- Ta2AsPO10 [C2]: GGA-PBEsol volume 13.3 Å³ per atom
- PbF₄ [#139]: r2SCAN+D3(BJ) volume 14.4 Å³ per atom [experimental value: volume = 14.48 Å³/atom (diffraction)]
- Zn₅CdW₂N₈ [#1]: PET-OMat-S (machine-learned potential) volume 13.1 Å³ per atom
- tetragonal CaTiO3 [I4/mcm]: r2SCAN+D3(BJ)-ATM volume 11.1 Å³ per atom [experimental value: volume = 11.76 Å³/atom (298 K, diffraction)]
- Al₃Co [#221]: DFT-LDA volume 13.0 Å³ per atom
- NiZnAs2Te2 [Pmn21]: GGA-PBE volume 26.4 Å³ per atom
- Al₂In₃P₃Sb₂ [#8]: GGA-PBEsol volume 26.6 Å³ per atom
- diamond cubic Si: RPBE volume 20.6 Å³ per atom [experimental value: volume = 20.02 Å³/atom (diffraction)]
- rock salt TaC: PET-OMat-S (machine-learned potential) volume 11.2 Å³ per atom [experimental value: volume = 11.04 Å³/atom (diffraction)]
- Al2InB3N6 [P31m]: DFT-LDA volume 8.7 Å³ per atom
- KYS₂ [#166]: r2SCAN+D3(BJ) volume 25.4 Å³ per atom [experimental value: volume = 25.54 Å³/atom (293 K, diffraction)]
- Bi3SbS2Te4 [Cm]: DFT-LDA volume 29.2 Å³ per atom
- rock-salt LiCl [Fm-3m]: r²SCAN volume 16.8 Å³ per atom [experimental value: volume = 17.00 Å³/atom (diffraction)]
- SnGeSi₁₄ [#8]: GGA-PBEsol volume 21.0 Å³ per atom
- Ga₂PAs [#31]: GGA-PBEsol volume 21.3 Å³ per atom
- ZrGe₂Si₃N₈ [#166]: PET-OMat-S (machine-learned potential) volume 10.0 Å³ per atom